| Compound | Space group | Case | expt. | Theory | Remark | Result |
|---|---|---|---|---|---|---|
| WFeRu6 | P4/mmm | [001], [110] shear strain component = +3.38% | - | r2SCAN | not the ground state | near-Fermi-level density of states (DOS, window half-width ≈ 0.4 eV) 1.101 states/eV per atom; largest local magnetic moment (spin contribution) 2.945 Bohr magnetons; strain energy Es 9.308 meV atom⁻¹; τ 6.460 GPa |
| Mn2AlB2 MAB phase | - | parallel spins | Mn2AlB2 (Cmmm): ordered moment 0.71 μB (for Mn, 1.6 K, neutron powder diffraction) | HSE06 | - | near-Fermi-level density of states (DOS, window half-width ≈ 0.4 eV) 0.120 states/eV per atom; spin polarization near the Fermi level 67.97 %; largest local magnetic moment (spin contribution) 0.600 Bohr magnetons |
| AuCu5 | P2_1/m | with the lattice vectors of AuZn5 | - | PBEsol | - | near-Fermi-level density of states (DOS, window half-width ≈ 0.4 eV) 0.336 states/eV per atom |
| NbMoCu2Al4 | C2 | - | - | r2SCAN+SOC | - | near-Fermi-level density of states (DOS, window half-width ≈ 0.4 eV) 0.575 states/eV per atom; relative energy E_rel (reference: P-4m2 ordering) -4.341 meV atom⁻¹ |